{"compound": "CuSiSO2", "space_group": "Pmc21, No. 26", "system": "P = 4 GPa", "method": "PBEsol+D3", "remark": "doubtful: the run may have ended in a false, metastable or unconverged electronic or spin state", "largest spin moment on one atom [μB]": 0.006}
{"compound": "AgCuF6", "space_group": "R-3", "system": "-1.2% biaxial strain in the (11-20) plane", "method": "PBEsol+U", "remark": "doubtful: a missing or small moment may come from starting with too little spin, or none", "largest spin moment on one atom [μB]": 0.006}
{"compound": "ilmenite-type MnNiO3", "space_group": "R-3, No. 148", "system": "-3% (0001) biaxial strain, out-of-plane dimension fixed", "method": "PBEsol", "largest spin moment on one atom [μB]": 2.119, "energy relative to the unstrained cell [meV/atom]": 28.69, "mean in-plane stress, positive in tension [GPa]": -18.14, "measured": "unstrained MnNiO3 (R-3): ordered moment = 2.2 μB (for Mn, neutron diffraction)"}
{"compound": "strontium vanadium tungsten oxide Sr2VWO6", "space_group": "Fm-3m, No. 225", "method": "HISS", "remark": "not the ground state; doubtful: the cell isn't fully relaxed", "largest spin moment on one atom [μB]": 2.086}
{"compound": "lithium vanadium iodide LiVI3", "space_group": "P63/mmc, No. 194", "method": "PBEsol+SOC", "remark": "not the ground state", "largest spin moment on one atom [μB]": 2.603, "largest orbital moment on one atom, in size [μB]": 0.026}
{"compound": "VClBr3", "space_group": "Pmn21, No. 31", "method": "HSE06+D3(BJ)", "largest spin moment on one atom [μB]": 0.958}
{"compound": "copper iron chloride Cu2FeCl4", "space_group": "I-42m, No. 121", "method": "PBEsol+SOC", "largest spin moment on one atom [μB]": 3.323, "largest orbital moment on one atom, in size [μB]": 0.117}
{"compound": "NdHI2", "space_group": "P63/mmc", "method": "HSE06+D3(BJ)", "remark": "doubtful: the cells may be in different spin or electronic states, so their differences needn't come from the stated change", "largest spin moment on one atom [μB]": 2.924}
{"compound": "TiBr2Cl", "space_group": "P1, No. 1", "method": "HLE17", "largest spin moment on one atom [μB]": 1.003}
{"compound": "cesium molybdenum fluoride Cs2MoF5", "space_group": "P4/mmm, No. 123", "system": "under biaxial strain of -0.75% in the (001) plane", "method": "HSE06", "remark": "not the ground state", "largest spin moment on one atom [μB]": 1.960, "energy relative to the unstrained cell [meV/atom]": 0.293, "mean in-plane stress, positive in tension [GPa]": -0.278}
{"compound": "calcium osmium ruthenium oxide CaOsRuO6", "space_group": "P312, No. 149", "method": "LDA", "largest spin moment on one atom [μB]": 0.001}
{"compound": "europium manganese phosphide EuMn2P2", "space_group": "P-3m1, No. 164", "system": "fixed EuMn2As2 cell", "method": "HSE12s", "largest spin moment on one atom [μB]": 7.054}
{"compound": "stannite Cu2MnSnSe4", "space_group": "I-42m", "system": "+2% biaxial strain in the (001) plane, other dimensions held", "method": "HSE06", "largest spin moment on one atom [μB]": 4.590, "energy relative to the unstrained cell [meV/atom]": 7.108, "mean in-plane stress, positive in tension [GPa]": 2.263}
{"compound": "monoclinic wolframite-type CuWO4", "space_group": "P2/c, No. 13", "method": "r2SCAN", "remark": "not the ground state", "largest spin moment on one atom [μB]": 0.707, "measured": "CuWO4 (P-1): ordered moment = 0.67 μB (for Cu)"}
{"compound": "AgMn2InTe4", "space_group": "I-42m", "method": "PBEsol", "largest spin moment on one atom [μB]": 4.093}
{"compound": "CrWCl4F2", "space_group": "P-1", "method": "HISS", "largest spin moment on one atom [μB]": 3.245}